Calculated properties

According to r2SCAN meta-GGA, LaFeSi (No. 129) has a shortest Fe–Si bond length of 2.42 angstrom and a shortest La–Fe bond length of 3.08 angstrom. According to r2SCAN meta-GGA, LaCu<sub>2</sub>In<sub>4</sub> (No. 62) has a volume of 22 Å^3/atom. According to r2SCAN meta-GGA, ZrPdSn (No. 62) has a C<sub>abs</sub>/V of a small sphere in water (400–700 nm) of 14 μm²/μm³ and a C<sub>abs</sub>/V of a small sphere in water (700–1350 nm) of 4.4 μm²/μm³. At the r2SCAN meta-GGA level, Nd<sub>2</sub>Zn<sub>15</sub>Ge<sub>2</sub> (No. 166) shows a Re(ε) at 633 nm of -1.4 and an Im(ε) at 633 nm of 29. According to r2SCAN+U, CaVO<sub>3</sub> (No. 15) has a ⟨μ<sub>spin</sub>(V)⟩ including induced moments of 1 Bohr magnetons. According to r2SCAN meta-GGA, Na4Pt3 (P6/mmm) has an electronic DOS at the Fermi energy of 0.28 per eV per atom. At the r2SCAN+rVV10 shifted to the HSE06 gap level, RbYZnBr<sub>6</sub> (No. 149) shows a static index of refraction (electronic only) of 1.79, an ε<sub>∞</sub> of 3.20, a RI at 589 nm of 1.83, a static electronic birefringence of 0.029, a Δn at 589 nm of 0.036 and an Abbe number of 28. At the r2SCAN+U level, Ba<sub>4</sub>Fe<sub>2</sub>PtO<sub>10</sub> (No. 64) shows a μ_Fe of 3.37 Bohr magnetons and a μ_Pt of -0.03 Bohr magnetons. At the r2SCAN+rVV10 level, SrCaBr<sub>4</sub> (No. 10) shows a volume of 34 Å^3/atom. According to r2SCAN meta-GGA, Nb<sub>2</sub>CoP (No. 11) has a magnetic moment per atom of 0.2 μ_B/atom. At the r2SCAN meta-GGA level, SrVRuAs2 (I-4m2) shows a mean Bader basin volume V<sub>Bader</sub> of Sr of 19.2 Å^3, a mean Bader basin volume V<sub>Bader</sub> of V of 11.2 Å^3, a mean Bader basin volume V<sub>Bader</sub> of Ru of 20.0 Å^3 and a mean Bader basin volume V<sub>Bader</sub> of As of 25.5 Å^3. According to r2SCAN meta-GGA, Mg<sub>2</sub>Pb (dimagnesium plumbide) (No. 62) has a C<sub>abs</sub>/V of a small sphere in water (400–700 nm) of 7.9 μm²/μm³ and a C<sub>abs</sub>/V of a small sphere in water (700–1350 nm) of 2.4 μm²/μm³. At the r2SCAN+U level, KGdNiO<sub>3</sub> (No. 63) shows a K 3p orbital occupancy per atom of 6.0, a band center ε_3p − E<sub>VBM</sub> of occupied K states of -13.19 eV, a Gd 5d orbital occupancy per atom of 1.3, a band center ε_5d − E<sub>VBM</sub> of occupied Gd states of -2.79 eV, a Gd 4f orbital occupancy per atom of 7.1 and a band center ε_4f − E<sub>VBM</sub> of occupied Gd states of -2.40 eV. According to r2SCAN+rVV10, CsRbNpCl<sub>6</sub> (No. 163) has a distance to the convex hull of 63 meV/atom, a cohesive energy of 3.90 eV/atom, a ρ of 3.50 g/cm3 and a heat of formation with spin-orbit effects included of -2.302 eV/atom. According to r2SCAN meta-GGA, CuZn<sub>2</sub>Ga (No. 59) has a Re(ε) at 633 nm of -15 and an Im(ε) at 633 nm of 37. According to r2SCAN meta-GGA, LaNiSi (No. 109) has a mean Bader basin volume V<sub>Bader</sub> of La of 21.8 Å^3, a mean Bader basin volume V<sub>Bader</sub> of Ni of 18.0 Å^3 and a mean Bader basin volume V<sub>Bader</sub> of Si of 21.5 Å^3. At the r2SCAN meta-GGA level, CaIr2Al4 (Pnma) shows a reflectance at 450 nm of 56 %, a reflectance at 550 nm of 58 %, a reflectance at 633 nm of 65 % and a reflectance at 650 nm of 66 %. According to r2SCAN+rVV10, PdPtTe<sub>4</sub> (No. 10) has a Pd 4d PDOS at E<sub>F</sub> (states/eV/Pd atom) of 0.39, a Pt 5d PDOS at E<sub>F</sub> (states/eV/Pt atom) of 0.28, a Te 5s PDOS at E<sub>F</sub> (states/eV/Te atom) of 0.036 and a Te 5p PDOS at E<sub>F</sub> (states/eV/Te atom) of 0.45. At the r2SCAN+U level, TlSr<sub>4</sub>Fe<sub>2</sub>O<sub>9</sub> (No. 42) shows a DOS at the Fermi level (SOC included) of 0.11 per eV per atom. According to r2SCAN+U, AgNpBr<sub>5</sub> (No. 15) has a magnetic moment per atom of 0.0 μ_B/atom. According to r2SCAN+U, Mn2FeReO6 (P21/c) has a magnetic moment per atom of 0.0 μ_B/atom. As measured, it has a saturation moment per atom of 0.5 μB (magnetisation). According to r2SCAN shifted to the HSE06 gap, TlCrTeO<sub>6</sub> (No. 163) has a static index of refraction (electronic only) of 2.20, an ε<sub>∞</sub> of 4.86, a RI at 589 nm of 2.35, a static electronic birefringence of 0.104, a Δn at 589 nm of 0.174 and a photon energy at which the direct absorption coefficient reaches 1 μm⁻¹ of 1.96 eV. According to r2SCAN+rVV10, C<sub>10</sub>H<sub>10</sub>N<sub>4</sub> (No. 2) has an electron m* at 3° relative to the c axis of 1.3 m0, an electron effective mass at 10° from the b axis of 13 m0 and a m<sub>n</sub>* at 8° to the bc-plane normal of 17 m0. According to r2SCAN shifted to the HSE06 gap, RbNa<sub>2</sub>PO<sub>4</sub> (No. 121) has a static index of refraction (electronic only) of 1.54, an ε<sub>∞</sub> of 2.36, a RI at 589 nm of 1.55, a static electronic birefringence of 0.006, a Δn at 589 nm of 0.006 and an Abbe number of 72. At the r2SCAN meta-GGA level, ordered Rb₀.₅Li₃.₅SiO₄ (C2/m) shows a shortest Si–O bond length of 1.64 angstrom, a shortest Li–O bond length of 1.88 angstrom and a shortest Rb–O bond length of 2.94 angstrom. At the r2SCAN+rVV10 level, Ta<sub>4</sub>SiTe<sub>4</sub> (No. 55) shows a C<sub>abs</sub>/V of a small sphere in water (400–700 nm) of 11 μm²/μm³ and a C<sub>abs</sub>/V of a small sphere in water (700–1350 nm) of 2.8 μm²/μm³. At the r2SCAN+rVV10 level, Sr<sub>4</sub>Bi<sub>2</sub>Sb (No. 122) shows a worst-axis resistivity scaling figure of merit ρ<sub>0</sub> × λ of 45.0 ×10⁻¹⁶ Ω m². According to r2SCAN shifted to the HSE06 gap, Ba<sub>2</sub>MgF<sub>6</sub> (No. 14) has a photon energy at which the direct absorption coefficient reaches 1 μm⁻¹ of 9.25 eV, a calculated offset of the absorption onset above the band gap of 0.15 eV, a photon energy at which the direct absorption coefficient reaches 10 μm⁻¹ of 9.93 eV, a 589 nm absorption coefficient due to k-conserving transitions of 0.00 per μm and a η<sub>max</sub> of an ideal 0.5 μm thick solar cell (direct transitions only) of 0.0 %. According to r2SCAN+rVV10, BiCdO<sub>2</sub>I (No. 11) has a mean atoms-in-molecules (AIM) charge on Bi of 1.82 e, a mean atoms-in-molecules (AIM) charge on Cd of 1.21 e, a mean atoms-in-molecules (AIM) charge on O of -1.23 e and a mean atoms-in-molecules (AIM) charge on I of -0.56 e. At the r2SCAN+rVV10 level, C<sub>17</sub>H<sub>15</sub>BrO<sub>4</sub> (No. 7) shows a distance to the convex hull of 222 meV/atom, a cohesive energy of 5.05 eV/atom and a ρ of 1.65 g/cm3. According to r2SCAN+rVV10, C6H8O4Zn (P-1) has a stiffness coefficient c<sub>45</sub> of 1.7 GPa, a stiffness coefficient c<sub>46</sub> of -5.3 GPa and a stiffness coefficient c<sub>56</sub> of 2.6 GPa. According to r2SCAN+U, AgCoIrF<sub>6</sub> (No. 163) has a shortest Ir–F bond length of 2.02 angstrom, a shortest Co–F bond length of 2.05 angstrom and a shortest Ag–F bond length of 2.44 angstrom.